Simulation summary

| formula | symmetry | case | functional | volume [Å³ per atom] | measured |
|---|---|---|---|---|---|
| Pr7Ni8AlBi8 | F-43m | - | r²SCAN | 23.9 | - |
| ZnAu2SnTe3S | Cc | - | r2SCAN+rVV10 | 28.7 | - |
| wurtzite-derived BeSiN2 | - | - | HSE06 | 8.3 | volume 8.36 Å³/atom (diffraction) |
| Cu2MgSiS4 | Pmn2_1 | - | r²SCAN | 18.6 | volume 18.83 Å³/atom (293 K, diffraction) |
| MgHg7Zn24Se32 | Cm | - | HSEsol | 23.6 | - |
| Ra2AgScO4 | P4/mmm | - | r²SCAN | 18.5 | - |
| Ti3Al7 | I4_1/amd | - | r²SCAN | 15.6 | - |
| Fe5Ni7 | C2/m | - | r2SCAN+rVV10 | 11.0 | - |
| Co5Fe3(PO4)6 | P-1 | - | r2SCAN+U | 10.8 | - |
| Rb2AgIn7 | P4mm | - | r²SCAN | 30.1 | - |
| CaSiF6 | R-3 | - | r²SCAN | 13.5 | - |
| CuHgSI | Pna21 | - | r²SCAN | 26.5 | volume 26.18 Å³/atom (diffraction) |
| Sc3MgAl | Cmcm | - | r2SCAN+rVV10 | 21.7 | - |
| Mo53Cu | Pm-3m | no spin | r²SCAN | 15.6 | - |
| Ni21Ga2B6 | Fm-3m | - | r²SCAN | 9.6 | - |
| LaRuIn2 | Cmcm | - | r²SCAN | 23.2 | - |
| Ta2Ni7 | C2/m | - | r²SCAN | 11.8 | - |
| Sc4V23Ge24Sb | C2 | - | r²SCAN | 15.3 | - |
| MgNb2B6 | P6/mmm | - | r²SCAN | 9.2 | - |
| KCu2S3 | P2_1/c | - | r²SCAN | 22.9 | - |
| CrIn3Al8Sb12 | P1 | - | r2SCAN+rVV10 | 30.4 | - |
| Ag3V4O12 | P2/c | - | r²SCAN | 14.5 | - |
| Cr4OsGaC2 | P-6m2 | - | r²SCAN | 11.0 | - |
| LuH3 | P-3c1 | - | HSE06 | 8.7 | - |